Within r2SCAN, sodium orthogermanate (Na4GeO4) (#1) (no spin) is found to have a calculated density of 2.92 g/cm3 and a cohesive energy Ec of 3.97 eV/atom.
Within r2SCAN+U linear response, KFePdF6 (#47) (transition: Néel) is found to have a mean-field Néel temperature T_N from linear-response theory of 1006 K, a Curie-Weiss temperature from linear response of -486 K, a spin-wave bandwidth (linear response) of 435 meV and a spin-wave speed c from linear-response exchange parameters of 34.5 km/s.
Re2SiAs2 (P-4c2) was studied in r2SCAN+rVV10, where its calculated density equals 12.03 g/cm3, its energy relative to the most stable decomposition products equals 179 meV atom⁻¹ and its cohesive energy Ec equals 5.44 eV/atom.
Within r2SCAN, Y3Mn3In2Ga (#189) is found to have a theoretical E_gap of 0.00 eV.
Within PBE, SrCaLu2O5 (Cmcm) is found to have a calculated density of 7.11 g/cm3, an energy relative to the most stable decomposition products of 18 meV atom⁻¹ and a cohesive energy Ec of 6.26 eV/atom.
Within r2SCAN, Li2MnOSe (I4/mmm) is found to have a magnetic moment of 0.00 μB per atom.
Mg2VReO6 (R3) was studied in r2SCAN, where its E_form equals -2.41 eV/atom.
Within r2SCAN+rVV10, KBi2O3I (#183) is found to have a calculated density of 4.83 g/cm3, an energy relative to the most stable decomposition products of 153 meV atom⁻¹ and a cohesive energy Ec of 3.60 eV/atom.
RbKBiAs (#19) was studied in r2SCAN+rVV10, where its E_form equals -0.52 eV/atom.
Within r2SCAN+rVV10, Ag2ZrSe3 (#12) is found to have a calculated density of 6.80 g/cm3, an energy relative to the most stable decomposition products of 81 meV atom⁻¹ and a cohesive energy Ec of 4.17 eV/atom.
Y2Pt6Cu11 (#166) was studied in r2SCAN, where its E_form equals -0.44 eV/atom.
Within r2SCAN, double perovskite La2NiRuO6 is found to have a splitting between majority- and minority-spin CBMs of 0.00 eV.
Rb4Ra2SnAs4 (#9) was studied in r2SCAN+rVV10, where its mean atomic volume equals 37.9 Å^3/atom.
Within PBE, KCd4P3 (P4/mmm) is found to have a mean atomic volume of 25.6 Å^3/atom. In the lab, KCd4P3 (R-3m) shows a volume of 24.20 Å³/atom (200 K, diffraction).
CsPt3Pb (#164) (no spin) was studied in r2SCAN, where its E_form equals -0.08 eV/atom.
Within r2SCAN, cubic antiperovskite Sr3BiN is found to have a magnetic moment of 0.00 μB per atom.
Within r2SCAN, LiLuGe2O6 (#163) is found to have a calculated density of 6.95 g/cm3, an energy relative to the most stable decomposition products of 46 meV atom⁻¹ and a cohesive energy Ec of 5.50 eV/atom.
Within r2SCAN, Ti3Cd4C2 (#166) (no spin) is found to have an E_form of -0.55 eV/atom.
Within r2SCAN, PbZn3Ga2O8 (#12) is found to have a calculated density of 7.06 g/cm3, an energy relative to the most stable decomposition products of 42 meV atom⁻¹ and a cohesive energy Ec of 4.18 eV/atom.
Within r2SCAN+U, FeSbO3F (Amm2) is found to have a maximum local magnetic moment of 3.42 μB, a saturation magnetisation μ_0M_s of 0.00 T and an E(lowest non-FM order) − E(FM) of -15.2 meV per magnetic atom.
Pd2Al2Si (#164) was studied in r2SCAN, where its theoretical E_gap equals 0.00 eV.
Within HSE06, LiPdF3 (#161) is found to have a theoretical direct band gap of 4.00 eV and a calculated density of 4.63 g/cm3.
Within r2SCAN+rVV10, Ni3Ga (#194) is found to have a calculated density of 9.31 g/cm3, an energy relative to the most stable decomposition products of 16 meV atom⁻¹, a cohesive energy Ec of 4.71 eV/atom and a density of states at the Fermi level of 0.93 per eV per atom.
YIrGa (#189) was studied in r2SCAN, where its compression modulus equals 130 GPa.
Within r2SCAN, TaCo3H (#194) is found to have a mean atomic volume of 9.9 Å^3/atom.
Within PBE, BaPt (#63) is found to have a mean atomic volume of 30.1 Å^3/atom. When BaPt (P63/mmc) is measured, the volume is 30.01 Å³/atom (293 K, diffraction).
NaIrGe3 (#107) was studied in r2SCAN, where its mean atomic volume equals 19.5 Å^3/atom.
Within PBE, CoRh2Te4 (C2/m) is found to have a maximum local magnetic moment of 1.09 μB, a saturation magnetisation μ_0M_s of 0.10 T, an absolute spin polarisation at the Fermi level of 26 % and an E(lowest non-FM order) − E(FM) of 0.0 meV per magnetic atom.
Zn2CoMnO4 (#7) was studied in r2SCAN+U+rVV10, where its mean atomic volume equals 12.1 Å^3/atom.
Within r2SCAN+rVV10, NiCl3 (R-3) is found to have a theoretical E_gap of 0.44 eV.
PtRuF6 (#148) was studied in r2SCAN+rVV10, where its E_form equals -1.59 eV/atom.
LaCu3Rh4O12 (Im-3) was studied in r2SCAN, where its calculated density equals 7.50 g/cm3, its energy relative to the most stable decomposition products equals -12 meV atom⁻¹ and its cohesive energy Ec equals 4.84 eV/atom.